* monoclinic rhodium silicide (RhSi) [P2₁/c]: r2SCAN E_form -0.8 eV per atom [lab value: RhSi (P213): formation enthalpy = -122.17 kJ/mol]
* tetragonal Sc₂Co [I4/mcm]: r2SCAN0 a-axis lattice constant 6.429 angstrom, unit cell dimension c 5.944 angstrom [lab value: a = 6.377, c = 5.618 Å (X-ray diffraction)]
* D03 triiron aluminide: revPBE+D3 magnetic moment per atom 1.5 μB/atom [lab value: saturation moment per atom = 1.3 μB]
* rhombohedral lithium molybdate (Li₂MoO₄) [R3̄]: r2SCANh a-axis lattice constant 14.283 angstrom, unit cell dimension c 9.517 angstrom [lab value: a = 14.338, c = 9.588 Å]
* half-Heusler ZrCoSb: r2SCANh cell volume per atom 18 A^3/atom
* double perovskite Ba₂CoWO₆: BLYP E_form -2.4 eV per atom
* monoclinic BiCdO₂Cl [P2₁/m]: vdW-DF3-opt2 E_form -1.3 eV per atom
* wurtzite AlN [P63mc]: r2SCAN+D4 E_form -1.7 eV per atom [lab value: formation enthalpy = -318 kJ/mol (298.15 K)]
* orthorhombic gadolinium manganite (GdMnO₃) [Pnma]: PBE+D3 μ_spin(Gd) 6.76 μB, μ_spin(Mn) 3.22 μB
* orthorhombic chromium(II) orthosilicate (Cr₂SiO₄) [Fddd]: BLYP (remark: in its own antiferromagnetic order) magnetic moment per atom 0.0 μB/atom
* pyrochlore KOs₂O₆: PBE μ_spin(Os) 0.00 μB
* Fe4O5 [Cmcm]: r2SCAN E_form -1.5 eV per atom
* Ba(N3)2 [P21/m]: PBE0 (remark: of the electrons alone, at long wavelengths) optical refractive index 1.68, birefringence Δn 0.307
* tetragonal Nb₅Ge₃: vdW-DF-cx magnetic moment per atom 0.0 μB/atom
* L12 FeNi3 [Pm-3m]: BEEF-vdW polycrystalline shear modulus G 91.3 GPa, E_iso 234 GPa, orientation-averaged Poisson's ratio 0.284, C11 259 GPa, C12 141 GPa, C13 141 GPa [lab value: C11 = 246 GPa (298 K), C12 = 148 GPa (298 K)]
* cubic palladium hydride (PdH) [Fm3̄m]: optB88-vdW C33 191 GPa, C44 56.5 GPa, C66 56.5 GPa
* monoclinic K₂Sn₂S₅ [C2/c]: vdW-DF-cx cell volume per atom 26 A^3/atom
* Zr5Pb3 [P63/mcm]: PBE unit cell dimension c 5.875 angstrom [lab value: a = 8.529, c = 5.864 Å (D8_8)]
* rhombohedral NaYbS₂ [R3̄m]: HSE06 cell volume per atom 22 A^3/atom [lab value: volume = 22.07 Å³/atom (diffraction)]
* tetragonal La₁₀OSe₁₄ [I4₁/acd]: BEEF-vdW a-axis lattice constant 16.094 angstrom, unit cell dimension c 21.314 angstrom [lab value: a = 15.888, c = 21.014 Å (153 K, diffraction)]
* B1 niobium carbide: vdW-DF-cx magnetic moment per atom 0.0 μB/atom
* zincblende boron arsenide: r2SCANh C33 297 GPa, C44 162 GPa, C66 162 GPa [lab value: C44 = 149 GPa (zinc blende, single crystal, 300 K, picosecond ultrasonics with literature bulk modulus)]
* C16 Zr₂Ni [I4/mcm]: rev-vdW-DF2 longitudinal elastic wave velocity 4.57 km s⁻¹, shear-wave speed 1.71 km s⁻¹, Debye temperature 216 K [lab value: longitudinal speed of sound = 4.3 km/s (tetragonal CuAl2-type, 300 K, ultrasonic sound velocity), transverse speed of sound = 1.801 km/s (tetragonal CuAl2-type, 300 K, ultrasonic sound velocity), Debye temperature = 216 K (CuAl2 type)]
* LiYF4 [I41/a]: HSEsol a-axis lattice constant 5.129 angstrom, unit cell dimension c 10.628 angstrom [lab value: a = 5.155 Å (scheelite, single crystal)]